Formula  Space group  Case  expt.  Theory  Remark  Result
monoclinic PNO2F6  C2/m, No. 12  -  -  rev-vdW-DF2  doubtful  hole conductivity effective mass (directional harmonic mean) 9.174 mₑ
Zr3C  P6322  -  -  SevenNet-0 (machine-learned potential)  without LO-TO splitting  top zone-centre optical mode 549 cm^-1
tetragonal ytterbium arsenate  I4_1/amd, No. 141  -3% uniaxial strain parallel to [001]  unstrained YbAsO4 (I41/amd): a = 6.971, c = 6.243 Å (293 K, diffraction)  HSE06 hybrid DFT  -  unit cell dimension a 7.022 Å; c-axis lattice parameter 6.035 Å; mass density 6.963 g/cm³; mean distance to the closest neighbouring atom 1.779 Å; shortest Yb–neighbor distance in the first coordination shell 2.267 Å; first-shell Yb bond distance (max.) 2.320 Å
Ba2PtCu  R3m  -2.25% biaxial strain in the (0001) plane  -  r2SCAN+SOC  -  volume per atom 36 Å3/atom
In4SSe5  C2/m  -  -  DFT (PBEsol)  -  enthalpy of formation -0.4 eV/atom
L10 NiPd  P4/mmm, No. 123  -  -  DFT (PBEsol)  -  elastic stiffness constant C12 127.1 GPa; elastic stiffness constant C13 181.2 GPa; elastic stiffness constant C33 259.6 GPa; elastic stiffness constant C44 122.4 GPa; maximum spin magnetic moment on a single atom 0.774 μB; Poisson's ratio (Voigt–Reuss–Hill average) 0.327
tetragonal Zr3VCN3  P4/mmm, No. 123  -  -  DFT (PBEsol)  not the ground state; without LO-TO splitting  top zone-centre optical mode 589 cm^-1
tetragonal Ti-Co-Al compound Ti5Co4Al  P4/mmm, No. 123  biaxial ε_∥ = -2%, (110) plane  -  PBEsol+DMFT  -  long-time d-shell moment in the paramagnet (maximum over sites) 0.409 μB; largest unscreened (instantaneous) d-shell local moment 1.658 μB; quasiparticle mass renormalisation 1.487
orthorhombic V4CoNi3Si4 (vanadium cobalt nickel silicide)  Pmm2, No. 25  pressure: 2 GPa  -  r2SCAN meta-GGA  -  density of states N(E) averaged over approximately E_F ± 0.4 eV 0.563 states/eV per atom
rhombohedral Ta5Al2C3 (tantalum aluminum carbide)  R-3m, No. 166  -  -  PET-OMat-S (machine-learned potential)  -  volume per atom 14 Å3/atom
1T-titanium ditelluride  -  +1% uniaxial strain parallel to [11-20]  -  HSE06+D3(BJ)  -  density of states N(E) averaged over approximately E_F ± 0.2 eV 0.307 states/eV per atom; Fermi velocity averaged over the Fermi surface 5.477 10⁵ m/s; strain-induced change in total energy 0.571 meV/atom; uniaxial tensile stress (negative in compression) 0.809 GPa
Y3AsS  P21/m  on the lattice of Sc3AsS  -  DFT (PBEsol)  -  density of states N(E) averaged over approximately E_F ± 0.2 eV 0.746 states/eV per atom
cubic W-Li compound WLi6  Fm-3m, No. 225  -  -  optB88-vdW  doubtful: a missing or small moment may come from starting with too little spin, or none  density of states N(E) averaged over approximately E_F ± 0.2 eV 1.882 states/eV per atom; Hill shear modulus 14.26 GPa; Young's modulus (Voigt–Reuss–Hill average) 36.34 GPa; elastic stiffness constant C11 38.31 GPa; elastic stiffness constant C12 21.06 GPa; elastic stiffness constant C44 19.98 GPa
tetragonal CdGa2PbAs4 (cadmium gallium lead arsenide)  I-42m, No. 121  -  -  PET-OMat-S+D3(BJ) (machine-learned potential)  -  volume per atom 26 Å3/atom
rhombohedral Zr4C2NO  R-3m, No. 166  -  -  DFT (PBEsol)  -  volume per atom 12 Å3/atom
monoclinic BaLaNiPO6  Cm, No. 8  -  -  GAM  doubtful: it includes the strain energy of another functional's geometry  enthalpy of formation -1.9 eV/atom